First-principles data

Experimentally, BiScO3 (C2) has a volume of 13.73 Å³/atom (diffraction). LAK gives cubic BiScO3 (bismuth scandium oxide) (Pm-3m, No. 221) an atomic volume of 13.7 Å3/atom.
PET-OMat-S (machine-learned potential) gives monoclinic intermetallic AgNi2Al3 (P2/m, No. 10) a polycrystalline shear modulus in the Voigt-Reuss-Hill approximation of 50.93 GPa, an E_VRH of 134.8 GPa, a Poisson's ratio from the Hill-averaged bulk and shear moduli of 0.324, a longitudinal acoustic velocity (polycrystalline average) of 5.619 km s⁻¹, an aggregate shear-wave velocity VS of 2.868 km s⁻¹ and an elastic-constant Debye temperature TD of 399.9 K.
DFT (r2SCAN) predicts that trigonal GeSi2 (P3m1, No. 156) has an elastic-constant Debye temperature TD of 525.2 K.
PBE+D3(BJ) predicts that trigonal TiMo2NbS8 (titanium molybdenum niobium sulfide) (P3m1, No. 156) (+2% biaxial strain in the (0001) plane) has an ε⊥ (normal to the (0001) plane) of -0.666 %.
DFT (PBEsol) predicts that TiCoPtAl (Pmmm) has a density of states within about 0.2 eV of the Fermi energy of 0.750 states/eV per atom, a mean Fermi speed of 3.105 10⁵ m/s, a spin polarization near the Fermi level of 30.63 % and a highest spin moment of any atom of 0.722 Bohr magnetons.
PET-OMat-S (machine-learned potential) gives In3GaPAs3 (R3m) an atomic volume of 27.4 Å3/atom.
DFT (LDA) predicts that trigonal GeBi2Sb2Se7 (P3m1, No. 156) (remark: doubtful: the gap is so narrow that the bands may be crossed or inverted) has a computed Eg^dir of 0.028 eV.
DFT (PBE) predicts that trigonal FeCoSi (iron cobalt silicide) (P-3m1, No. 164) (+2.4% biaxial strain in the (0001) plane) (remark: doubtful) has a density of states within about 0.2 eV of the Fermi energy of 0.444 states/eV per atom, a spin polarization near the Fermi level of 15.04 % and an E_strain of 16.38 meV atom⁻¹.
WC predicts that CsPbClI2 (Pmmm) (at 1 GPa) has an atomic volume of 39.5 Å3/atom.
In experiments on SiO2 (P213), the volume is 15.29 Å³/atom (diffraction). DFT (PBE) predicts that cubic SiO2 (P2_13, No. 198) has an atomic volume of 15.8 Å3/atom.
DFT (PBEsol) predicts that orthorhombic intermetallic W2Ta3 (Fmmm, No. 69) (-1% uniaxial strain along [100]) has an atomic volume of 16.7 Å3/atom.
PBE+D3(BJ) predicts that trigonal ordered GaTe0.25Se0.5S0.25 (P3m1, No. 156) has a harmonic mean of the directional hole effective masses of 0.282 m0, a polycrystalline shear modulus in the Voigt-Reuss-Hill approximation of 19.00 GPa, an E_VRH of 47.17 GPa, an elastic constant C11 of 88.68 GPa and an elastic constant C12 of 23.24 GPa.
DFT (LDA) predicts that half-Heusler FeTaSb (-1% biaxial strain in the (001) plane) (remark: doubtful) has a me* of 0.31 m0.
DFT (PBE) gives rhombohedral ordered AlP0.75Sb0.25 (R3m, No. 160) a lattice parameter a of 4.013 Å, a unit cell dimension c of 39.51 Å, a ρ of 2.916 g/cm³, a ⟨dNN⟩ of 2.415 Å, a distance from aluminum to the closest atom in its first coordination shell of 2.379 Å and a longest Al bond length in the first coordination shell of 2.672 Å.
SevenNet-l3i5 (machine-learned potential) gives Ba2LaTaO6 (R-3) an atomic volume of 16.6 Å3/atom.
DFT (LDA) predicts that Sc4SeTe5 (Cm) has an atomic volume of 26.2 Å3/atom.